SiC in No. 187, +1.2% biaxial strain parallel to (0001); GFN1-xTB (tight binding); average volume per atom 16.3 Å3/atom [observed: unstrained SiC (24-layer polytype, R3m): volume 10.37 Å³/atom (diffraction)]
tetragonal perovskite BaTiO3, +2.4% biaxial strain parallel to (110); r2SCAN meta-GGA; average volume per atom 13.5 Å3/atom [observed: unstrained BaTiO3 (P4mm): volume 12.81 Å³/atom (298 K, diffraction)]
Cd3Bi2 in No. 224; SevenNet-0 (machine-learned potential); average volume per atom 34.6 Å3/atom
NiSi in No. 59, +1.2% uniaxial deformation along [010]; MACE-MPA-0 (machine-learned potential) (remark: doubtful: it relaxed to a cell whose proportions differ from the given one's by over 8%); average volume per atom 11.6 Å3/atom [observed: unstrained NiSi (Pnma): volume 12.15 Å³/atom (diffraction)]
zinc blende CdS in No. 216; Stillinger-Weber (force field); average volume per atom 24.8 Å3/atom [observed: volume 24.81 Å³/atom (diffraction)]
InGa2PBi2 in I-4m2, +1% uniaxial strain along [100]; DFT (PBEsol); average volume per atom 29.3 Å3/atom
W3Ge2Si4 in No. 8, +1.5% biaxial strain parallel to (001); r2SCAN meta-GGA; average volume per atom 14.3 Å3/atom
Cd6S3Se2Te in No. 123; PET-MAD-S 1.6 (machine-learned potential); average volume per atom 22.5 Å3/atom
Th2AlAu3 in No. 187; r2SCAN meta-GGA; average volume per atom 22.8 Å3/atom
ordered W0.25Mo0.75S1.5Se0.5 in No. 8, external pressure of 6 GPa; PET-OMAD-S+D3(BJ) (machine-learned potential); average volume per atom 15.9 Å3/atom
Pd2GeSi in Pmn21; DFT-LDA; average volume per atom 14.9 Å3/atom
In2AlP2As in No. 156; SevenNet-0 (machine-learned potential); average volume per atom 25.4 Å3/atom
ordered Ge0.5Si0.5O2 in No. 164, external pressure of 6 GPa; MACE-MPA-0+D3(BJ) (machine-learned potential); average volume per atom 18.2 Å3/atom
MoAl2 in P4/mmm, +1.5% biaxial strain in the (001) plane; DFT (PBE); average volume per atom 19.6 Å3/atom
BiAlO3 in No. 160; r2SCAN meta-GGA; average volume per atom 11.2 Å3/atom
ordered CuGaS1.5Se0.5 in No. 5; PBE+D4+U; average volume per atom 19.2 Å3/atom